Computed values

r²SCAN run on tetragonal In2Ga2Sn (P4/mbm) finished: states at Fermi level with spin-orbit coupling = 0.40 per eV per atom
r²SCAN run on monoclinic TlCdO(AsO4) (C2/c) finished: r2SCAN gap without the coupling = 1.27 eV
r2SCAN+rVV10 run on triclinic C4H6N6O6 (P-1) finished: volume = 9 Å³ per atom; vs expt.: volume 10.19 Å³/atom (296 K, diffraction)
r²SCAN run on RbIF6 (R-3) finished: quadrupole coupling size (I) = 3.08 MHz, highest NQR line (I) = 0.923 MHz, field gradient Vzz (F) = 13.2 ×10²¹ V/m², field gradient's asymmetry (F) = 0.08
HSE run on RbAgC2 (P4/mmm) finished: theoretical band gap = 3.6 eV
r²SCAN run on tetragonal Ti5NbFe4 (P4/mmm) finished: shear modulus = 92.5 GPa, Young's modulus = 238 GPa, Poisson ratio = 0.29, density = 6.75 g/cm³, hydrostatic bulk modulus = 186 GPa, universal anisotropy index = 0.40
r2SCAN shifted to the HSE06 gap run on Na3LiTc2O6 (C2/m) finished: refractive index at 589 nm (perpendicular to the ab plane) = 1.99, refractive index at 589 nm (along b) = 2.23, refractive index at 589 nm (along a) = 2.24
r²SCAN run on orthorhombic Ba6PdAg5 (Cmmm) finished: nearest neighbours (Ba–Pd) = 3.41 Å, nearest neighbours (Ba–Ag) = 3.45 Å